Calculations on VSeS in R3m with DFT (r2SCAN) yield a calculated E_gap of 0.00 eV. Calculations on monoclinic nickel tungstate with r²SCAN+U yield a calculated E_gap of 3.15 eV. Experimentally, it has an optical gap of 3.0 eV (from a Tauc plot that assumes an indirect gap, at room temperature, by optical absorption, on a platelet of compacted powder). Calculations on NbPtAl in F-43m with r²SCANh yield a calculated E_gap of 0.73 eV. With DFT (r2SCAN), we obtain for Li2Mg3Al2Te2Se5 in P-3m1 a calculated E_gap of 1.34 eV. Calculations on CuCrO4 (copper(II) chromate) in No. 11 with hybrid DFT (HSE06) yield a calculated E_gap of 2.80 eV. With hybrid DFT (HSE06), we obtain for Mg5BaGe3 in No. 62 a calculated E_gap of 0.00 eV. With hybrid DFT (HSE06), we obtain for Mg15CaO16 in No. 65 a calculated E_gap of 6.36 eV. Calculations on Cu2ZnSnTe2Se2 in C2 with hybrid DFT (HSE06) yield a calculated E_gap of 0.60 eV. With DFT (r2SCAN), we obtain for Sn12GdSr2CsO16 in No. 143 a calculated E_gap of 2.11 eV. Calculations on MgTiSnO2(AsO4)2 in P-1 with r²SCAN+rVV10 yield a calculated E_gap of 3.47 eV. With hybrid DFT (HSE06), we obtain for BaHgTe2 in I4/mcm a calculated E_gap of 1.11 eV. Calculations on Cs10Si4Te3 in R3m with G0W0 with spin-orbit coupling yield a calculated E_gap of 2.35 eV.